DFT results

According to v2-sregTM, CoAl5 (11-20) (#164) (8.4 Å thick layer) has a spin polarisation of the electronic states near the Fermi level of -16.84 % and a maximum site-projected spin moment of 1.197 μB.

At the PBEsol level, Mo-site W (W_Mo) (site 2 of 2) in Cu3Mo2O9 (#2) (1 out of 4) (remark: doubtful: the cells may be in different spin or electronic states, so their differences needn't come from the stated change) shows a spin polarisation of the electronic states near the Fermi level of 15.30 % and a maximum site-projected spin moment of 0.562 μB.

At the vdW-DF2 level, Fe substituting for Pt in Pt (Fm-3m) (1 in 27) shows a spin polarisation of the electronic states near the Fermi level of -7.08 % and a maximum site-projected spin moment of 3.301 μB.

According to HSE06, UPtGa5 (#123) (remark: not the ground state; doubtful) has a spin polarisation of the electronic states near the Fermi level of -3.80 % and a maximum site-projected spin moment of 1.884 μB. Experimentally, it has an ordered moment of 0.25 μB (tetragonal, for U).

At the r2SCAN level, Ta2MnAu9 (#123) shows a spin polarisation of the electronic states near the Fermi level of -4.36 % and a maximum site-projected spin moment of 4.585 μB.

According to HSE06, a neutral Ca vacancy in CaFe2SiP (I4mm) (25-atom cell) has a spin polarisation of the electronic states near the Fermi level of 14.47 % and a maximum site-projected spin moment of 2.806 μB.

According to PBEsol, Ni2AuCu (100) (#119) (5.5 Å thick layer) (remark: doubtful) has a spin polarisation of the electronic states near the Fermi level of -64.83 %.

According to optB88-vdW, SrNi4O8 (R-3m) has a spin polarisation of the electronic states near the Fermi level of 49.95 %.

According to r2SCAN, a neutral Fe-on-Mn antisite (next to 2 Cr, 4 Fe and 6 Mn) in CrMn5Fe2 (I4/mmm) (32-atom cell) (remark: doubtful) has a spin polarisation of the electronic states near the Fermi level of -36.78 %, a total spin moment per cell of 73.01 μB and a maximum site-projected spin moment of 3.591 μB.

According to PBEsol, the (110) surface of CoAg3Zn4 (P4/mmm) (8.0 Å film) (remark: doubtful) has a spin polarisation of the electronic states near the Fermi level of -32.51 %.

According to r2SCAN+rVV10, Mn substituting for Ti (site 3 of 4) in WTi2C2Si (P3m1) (1 in 16) has a spin polarisation of the electronic states near the Fermi level of 1.26 %, a total spin moment per cell of 2.428 μB and a maximum site-projected spin moment of 2.383 μB.

At the r2SCAN level, Hf-site vanadium in ScHfN2 (#123) (1 out of 8) shows a spin polarisation of the electronic states near the Fermi level of 7.73 %.

According to PBEsol, vanadium-site Mo (Mo_V) in alpha-copper(II) orthovanadate (#2) (1 out of 4) (remark: doubtful: the cells may be in different spin or electronic states, so their differences needn't come from the stated change) has a spin polarisation of the electronic states near the Fermi level of -40.56 % and a total spin moment per cell of 2.996 μB.

According to MGGAC, Zn substituting for Al (site 1 of 4) in NiCu3Al2 (P3m1) (25% Zn) has a spin polarisation of the electronic states near the Fermi level of -13.51 % and a maximum site-projected spin moment of 0.442 μB.

According to HSE06, FePt2Ga (#139) (remark: doubtful: the cells may be in different spin or electronic states, so their differences needn't come from the stated change) has a spin polarisation of the electronic states near the Fermi level of -16.94 % and a maximum site-projected spin moment of 3.351 μB.

According to r2SCAN, the (010) surface of Cr4Ni (Fmmm) (5.8 Å film) (remark: doubtful) has a spin polarisation of the electronic states near the Fermi level of 5.59 % and a maximum site-projected spin moment of 2.966 μB.

According to PBEsol, orthorhombic MnCoSi (#62) has a spin polarisation of the electronic states near the Fermi level of -17.99 % and a maximum site-projected spin moment of 2.717 μB. In experiments on it, the ordered moment is 2.6 μB (for Mn, at 4.2 K, by neutron diffraction).

According to LDA, NiAg2Al5 (11-20) (#160) (4.3 Å thick layer) has a spin polarisation of the electronic states near the Fermi level of -9.93 % and a maximum site-projected spin moment of 0.274 μB.

According to PBEsol, neutral antisite Mn on the vanadium sublattice (Mn_V) (site 1 of 2) in Mn2V3O8 (#12) (supercell of 26 atoms) has a spin polarisation of the electronic states near the Fermi level of 31.03 %, a total spin moment per cell of 23.25 μB and a maximum site-projected spin moment of 3.906 μB.

According to vdW-DF2, Zn-site Cu (Cu_Zn) in CoPtZn2 (#225) (1 out of 16) (remark: doubtful) has a spin polarisation of the electronic states near the Fermi level of -19.64 %, a total spin moment per cell of 1.672 μB and a maximum site-projected spin moment of 0.250 μB.

At the r2SCAN+rVV10 level, the (001) surface of MnCu2Zn6 (C2/m) (11.3 Å film) (remark: not the ground state; doubtful) shows a spin polarisation of the electronic states near the Fermi level of -14.96 %.

According to r2SCAN, the neutral Cl vacancy (V_Cl) in Fr2MoCl6 (#225) (supercell of 36 atoms) has a spin polarisation of the electronic states near the Fermi level of 99.99 %, a total spin moment per cell of 9 μB and a maximum site-projected spin moment of 1.910 μB.

According to HSE06, MnPt6Zn5 (010) (#65) (6.0 Å thick layer) (remark: not the ground state) has a spin polarisation of the electronic states near the Fermi level of 15.19 % and a maximum site-projected spin moment of 4.276 μB.

At the r2SCAN level, Fe4Co (#69) shows a spin polarisation of the electronic states near the Fermi level of -48.93 % and a maximum site-projected spin moment of 2.803 μB.